Computed values

| compound | space group | case | lab value | theory | result |
|---|---|---|---|---|---|
| Ag2CuSn | Fm-3m | - | - | GGA-PBEsol | DOS near EF (about ±0.2 eV) 0.216 states/eV per atom; avg. Fermi velocity vF 11.90 10⁵ m/s; single-crystal elastic constant C11 95.76 GPa; single-crystal elastic constant C12 107.6 GPa; single-crystal elastic constant C44 42.79 GPa |
| Cs2NaInCl6 | Fm-3m | -1.6% biaxial strain in the (001) plane | - | GGA-PBEsol | mean atomic volume 28 Å³/atom |
| MoReS4 | C2/m | - | - | r²SCAN+D3(BJ) | length of lattice vector a 25.11 angstrom; unit cell dimension b 3.147 angstrom; c-axis length 5.509 angstrom; D_calc 6.412 g/cc; average nearest-neighbor distance 2.381 angstrom; β angle of the conventional unit cell 102.5 deg |
| YHfNO2 | Pmma | - | - | GGA-PBEsol | E_form -2.7 eV/atom |
| Li4TeO5 | P-1 | -3% biaxial strain in the (010) plane | unstrained Li4TeO5 (P-1): volume = 9.12 Å³/atom (diffraction) | MACE-MPA-0 (machine-learned potential) | mean atomic volume 9 Å³/atom |
| Sr2CdAlBi4 | I-4m2 | - | - | DFT-LDA | mean atomic volume 29 Å³/atom |
| VAl2P3O12 | C2 | - | - | PBE+U | highest spin magnetic moment among all atomic sites 1.880 μB |
| GdRuGe | Pnma | - | - | PBE+U | E_form -0.6 eV/atom |
| Sc4InN5 | I4/m | biaxially strained by -1% in the (001) plane | - | PET-OMat-S+D3(BJ) (machine-learned potential) | mean atomic volume 11 Å³/atom |
| Nb2SiC | P4/mmm | - | - | GGA-PBE | elastic Debye temperature θD 558.7 K |
| MnPtNi2 | Pmm2 | - | - | GGA-PBEsol | length of lattice vector a 2.699 angstrom; unit cell dimension b 4.170 angstrom; c-axis length 4.369 angstrom; D_calc 12.40 g/cc; average nearest-neighbor distance 2.525 angstrom; shortest Mn–neighbor distance in the first coordination shell 2.513 angstrom |
| VReS2Te2 | P-6m2 | cell parameters taken from MoReS2Te2 | - | DFT-LDA | DOS near EF (about ±0.2 eV) 0.691 states/eV per atom |
| GaAlAs2 | Cm | - | - | r²SCANh | computed minimum direct energy gap 1.746 eV |
| Mg4VN4 | P-43m | -2.4% biaxial strain in the (001) plane | - | GGA-PBE | magnetization M 0.1 μ_B/atom |
| PdCrO2 | C2/m | uniaxial strain ε = -1.5% along [010] | unstrained PdCrO2 (delafossite, R-3m): ordered moment = 2.2 μB (single crystal, for Cr, 2 K, single-crystal neutron diffraction) | HSE03 | highest spin magnetic moment among all atomic sites 2.331 μB |
| Zn2Hg4S3Te3 | P3m1 | - | - | Stillinger-Weber (force field) | compression modulus 66 GPa |